Calculated properties

BiCsSSe (R3m, #160), biaxial ε_∥ = +1.6%, (0001) plane by r²SCAN → theoretical band gap 1.3 eV
CrNa2ScSe4 (P2/m, #10), parallel spin alignment by HSE → theoretical band gap 1.4 eV
θ-Al2Cu, biaxial ε_∥ = -2.4%, (100) plane by BEEF-vdW → theoretical band gap 0.0 eV; vs lab value: unstrained Al2Cu (Al2Cu type, I4/mcm): band gap = 0 eV (a metal, no gap)
ilmenite-type nickel(II) titanate, at 8 GPa by r²SCANh → theoretical band gap 3.4 eV
AgCo4 (R-3m, #166) by BEEF-vdW → theoretical band gap 0.0 eV
silver indium telluride (AgInTe2) (P2_1, #4) by r²SCAN → theoretical band gap 0.3 eV; vs lab value: AgInTe2 (I-42d): band gap = 1.04 eV
CO2 (Pbcn), at 2 GPa by DD-r²SCANH → theoretical band gap 11.7 eV
Mo2S8TaZr (Pmm2, #25), +2% biaxial strain in (010), no Poisson relaxation by HSE → theoretical band gap 0.0 eV
Cr5NiTe8 (P2/m, #10), biaxial ε_∥ = -1.5%, (001) plane by SOGGA11 → theoretical band gap 0.0 eV
scandium phosphide (ScP) (P-6m2, #187), uniaxial strain ε = -1.5% along [11-20] by rSCAN → theoretical band gap 0.0 eV; vs lab value: unstrained ScP (Fm-3m): band gap = 1.1 eV (p to d gap)
Bi2Sb2STe5, sheet by rev-vdW-DF2 → theoretical band gap 0.6 eV
magnesium scandium sulfide thiospinel, uniaxial strain ε = +3% along [001] by LDA → theoretical band gap 1.3 eV; vs lab value: unstrained MgSc2S4 (Fd-3m): band gap = 3.0 eV (powder, 300 K, optical)
tetragonal silver thiogallate, biaxial ε_∥ = +3.6%, (100) plane by WC → theoretical band gap 0.9 eV; vs lab value: unstrained AgGaS2 (chalcopyrite, I-42d): band gap = 2.55 eV
LuNb2ScSi2 (P4mm, #99) by GGA-PBEsol → theoretical band gap 0.0 eV
ILaNiO6 (P312, #149) by HISS → theoretical band gap 5.4 eV
HfN5Ti4 (I4/mmm, #139) by LDA+SOC → theoretical band gap 0.0 eV
C4F2O2Tl (P-1, #2) by HSE (remark: doubtful: it relaxed to a cell whose proportions differ from the given one's by over 8%) → theoretical band gap 4.5 eV
spinel CdS4Sc2 by LDA → theoretical band gap 0.7 eV; vs lab value: optical gap = 2.3 eV (spinel, optical absorption)
Ba2Nb5O9 (P4/mmm, #123), +3% biaxial strain in (001), no Poisson relaxation by r²SCAN → theoretical band gap 0.0 eV
C8H12 (C2/c), at 4 GPa by HSE06+D3(BJ) → theoretical band gap 7.3 eV
IrKSe2 (R-3m, #166), in the KIrS2 lattice by evGW@r²SCAN → theoretical band gap 2.1 eV
GeHf3O (Cmcm, #63), uniaxial strain ε = +2.4% along [100] by r²SCAN+rVV10 → theoretical band gap 0.0 eV
H2K2Te (C2/c, #15) by AM05 → theoretical band gap 3.3 eV
HfO4Sn2 (P4_2/mbc, #135) by B3LYP → theoretical band gap 3.4 eV
Ni2PtSi (I-4m2, #119), in the PtNi2Ga lattice by GGA-PBEsol → theoretical band gap 0.0 eV
PbPd5Sb (P4/mmm, #123) by MS2 → theoretical band gap 0.0 eV
Ge2Hf3N8Si (R3m, #160) by HSE → theoretical band gap 0.9 eV
CuPd7 (Fm-3m, #225) by r²SCAN → theoretical band gap 0.0 eV
Pd3Cu3Au2 (Cmmm), +1% biaxial strain in the (001) plane by HSE → theoretical band gap 0.0 eV
MoNb2Ni (Fm-3m, #225), in the Nb2MoRu lattice by r²SCAN → theoretical band gap 0.0 eV
Al6CuRu2 (C2/m, #12), C2/m-type ordering by HSE → theoretical band gap 0.0 eV
Co3Mn2NiPt2 (I-4m2, #119) by HSE → theoretical band gap 0.0 eV